In experiments on BrHfN (Pmmn), the volume is 21.12 Å³/atom (diffraction). MACE-MPA-0+D3(BJ) (machine-learned potential) predicts that beta-BrHfN has a cell volume per atom of 18.7 A^3/atom.
DFT (r2SCAN) gives N4TaY3 (Cmmm) a cell volume per atom of 13.2 A^3/atom.
As measured, BiIn (P4/nmm) has a volume of 29.88 Å³/atom (diffraction). BLYP gives zinc-blende BiIn a cell volume per atom of 43.5 A^3/atom.
PET-MAD-S 1.6 (machine-learned potential) predicts that Ir3O8Ti (R-3) has a cell volume per atom of 9.7 A^3/atom.